DFT results

With rVV10, we obtain for C8H26Al2N4 [No. 2] (at 3 GPa) a calculated smallest direct gap of 3.759 eV.
With PET-OMat-S (machine-learned potential), we obtain for AuCuP2Sr2 [No. 187] (on the lattice of Sr2NiCuP2) a bulk modulus of 97 GPa.
With GW (G0W0 from r²SCAN), we obtain for AsCl5 [No. 12] (at 1.5 GPa) a calculated band gap of 3.04 eV.
With HSE06, we obtain for AgAlSiTe4 [No. 82] (+2.4% uniaxial strain along [001]) a lattice constant a of 6.112 Å, a lattice constant c of 11.70 Å, a density of 5.117 g/cm³, a mean distance to the nearest neighbour of 2.587 Å, a shortest distance from Ag to its first shell of neighbours of 2.807 Å and a longest distance from Ag to its first shell of neighbours of 2.807 Å.
With PET-OMat-S (machine-learned potential), we obtain for CuMnReTa4W [No. 25] a shear modulus (Hill average) of 87.41 GPa, a Young's modulus (Hill average) of 232.6 GPa, a Poisson's ratio (Hill average) of 0.330, a longitudinal speed of sound in a polycrystal of 4.661 km/s, a transverse speed of sound in a polycrystal of 2.345 km/s and an elastic Debye temperature of 311.8 K.
With MACE-MPA-0 (machine-learned potential), we obtain for CoNi4Pd2 [No. 44] a lowest optical phonon at the zone centre (negative if imaginary) of 78.30 cm⁻¹.
Calculations on In2Pu [No. 191] with r2SCAN (remark: not the ground state; doubtful: it relaxed to a cell whose proportions differ from the given one's by over 8%) yield a volume of 25.5 Å³/atom.
With rMS-RPBEl, we obtain for AuSbZn [No. 186] (+3% biaxial strain in the (0001) plane) a density of states within about 0.2 eV of the Fermi level of 0.304 states/eV per atom.
With HISS, we obtain for Co2HfNiO6 [No. 146] (+2.4% biaxial strain in the (0001) plane, other dimensions held) an electron effective mass of 1.41 m_e.
Measurements on LuO4V (I41/amd) find an optical gap of 3.76 eV (at an unstated temperature, by optical absorption, on a single crystal). Calculations on zircon-type LuO4V (+1% uniaxial strain along [110]) with PBEsol yield a calculated band gap of 2.88 eV.
With HSE06, we obtain for Cd2Ge3O8 [C2/m] a formation energy of -1.59 eV/atom.
Calculations on AuMg2Sc2 [No. 139] with LDA (remark: without LO-TO splitting) yield a highest zone-center phonon of 274 cm-1.
Calculations on Co3CuPt [No. 160] with PBEsol yield a density of states within about 0.2 eV of the Fermi level of 0.934 states/eV per atom, a spin polarisation near the Fermi level of -65.72 % and a largest spin moment on one atom of 1.736 μB.
Calculations on MgCd3Ga5 [Fmm2] (+3.6% shear strain between [100] and [001]) with HSEsol yield a density of states within about 0.2 eV of the Fermi level of 0.322 states/eV per atom.
With HSE06, we obtain for GePtZn2 [No. 194] (+3% biaxial strain in the (0001) plane) a calculated band gap of 0.00 eV.
With PBEsol, we obtain for ZnIn3AsSe4 [P1] a volume of 26.9 Å³/atom.